PBE predicts that HfTiO4 (Pnc2) (+1.2% biaxial strain in the (001) plane) has a maximum distance from O to its first-shell neighbors of 2.246 Å and a perpendicular strain ε_⊥ along the (001) normal of -1.236 %.

PBE predicts that ordered W0.5Mo0.5O3 (Cmm2) (+2% uniaxial strain along [100]) has an average volume per atom of 14 Å³/atom.

HSE06 gives c-Si a calculated bandgap energy of 1.2 eV. In the lab, it shows a band gap of 1.17 eV (diamond).

PBEsol predicts that Zr2AlN (P63/mmc) (+2.4% biaxial strain in the (0001) plane) has an average volume per atom of 17 Å³/atom.

r2SCAN+D3(BJ) predicts that BeZnS2 (P3m1) has a direction-averaged hole mass m_h (harmonic mean) of 0.574 m₀.

PBEsol predicts that zinc-blende AlN has a calculated E_g (direct) of 4.059 eV. As measured, AlN (F-43m) has a smallest direct gap of 5.93 eV (film, spectroscopic ellipsometry).

PET-OMAD-S+D3(BJ) (machine-learned potential) gives MgSiN2 (R3m) an average volume per atom of 11 Å³/atom.

PBE gives TiMo (Cmmm) (-2.4% uniaxial strain along [010], other dimensions held) an average nearest-neighbor distance of 2.674 Å, a shortest Mo–X distance (X in the first shell) of 2.674 Å and a maximum distance from Mo to its first-shell neighbors of 3.175 Å.

PBE gives NiAs-type PtSb a density of 12.29 g/cm³, an average nearest-neighbor distance of 2.789 Å, a unit cell dimension a of 4.221 Å, a c of 5.549 Å and an average distance from the Sb site to its 6 nearest neighbors of 2.804 Å. Measurements on PtSb (P63/mmc) find a = 4.126, c = 5.481 Å (NiAs type, 298 K).

PBE gives ordered TiGe0.5Si1.5 (C222) an enthalpy of formation of -0.5 eV atom⁻¹.

PBE predicts that LiAuO (Fddd) (-2.25% uniaxial strain along [100]) has an average volume per atom of 13 Å³/atom.

WC gives W2Rh3Co3 (Amm2) a magnetic moment per atom of 0.2 Bohr magnetons per atom.

PET-OMat-S (machine-learned potential) predicts that OsRhAl2 (Fm-3m) has a longitudinal sound velocity v_l (polycrystalline) of 5.950 km/s, a S-wave velocity of the polycrystalline material of 3.385 km/s and a Debye temperature from elastic constants of 469.1 K.

PBE gives Tm2Fe2CoGa9 (Cmcm) an enthalpy of formation of -0.4 eV atom⁻¹.

PBE predicts that PtCoB2 (I-4m2) (+1% biaxial strain in the (001) plane) has a perpendicular strain ε_⊥ along the (001) normal of -1.145 %.

PBEsol predicts that In3GaSb4 (R3m) has an enthalpy of formation of -0.1 eV atom⁻¹.

MACE-MPA-0 (machine-learned potential) predicts that MoRu (P-6m2) (-3.6% biaxial strain in the (0001) plane, other dimensions held) has a frequency of the lowest Γ-point optical mode (negative values denote imaginary frequencies) of 141.5 cm-1.

PET-MAD-S 1.6 (machine-learned potential) gives Ta2O5 (Pmmn) (+2% biaxial strain in the (100) plane) a strain energy per atom of 11.45 meV/atom and a mean biaxial stress (tension positive) of 6.345 GPa.

PBE gives In2GaAl3N6 (P3m1) (remark: doubtful) a relative permittivity ε_r (electronic contribution, averaged over directions) of 6.044 and a directionally averaged long-wavelength refractive index of 2.458.

HSE06@PBE gives ilmenite-type ZnSnO3 (R-3) a calculated E_g (direct) of 3.353 eV. In experiments on it, the optical gap is 3.7 eV (at an unstated temperature, by optical absorption).

MACE-MPA-0 (machine-learned potential) gives cubic SrTiO3 (Pm-3m) (-3% uniaxial strain along [111]) an average volume per atom of 12 Å³/atom. Experiment gives unstrained SrTiO3 (Pm-3m) a volume of 11.91 Å³/atom (diffraction).

PBE predicts that InAlPSb (R3m) (+2.4% biaxial strain in the (0001) plane) has a calculated bandgap energy of 0.0 eV.

MACE-MPA-0 (machine-learned potential) gives NbRu2Co (P4/mmm) a Voigt–Reuss–Hill shear modulus of 93.39 GPa, a Young's modulus (Voigt–Reuss–Hill average) of 249.5 GPa, an elastic stiffness coefficient c11 of 326.1 GPa, an elastic stiffness coefficient c12 of 198.2 GPa, an elastic stiffness coefficient c13 of 218.9 GPa and an elastic stiffness coefficient c33 of 359.4 GPa.

PBE+U predicts that PbMnF4 (I41/a) has a unit cell dimension a of 5.698 Å and a c of 11.80 Å.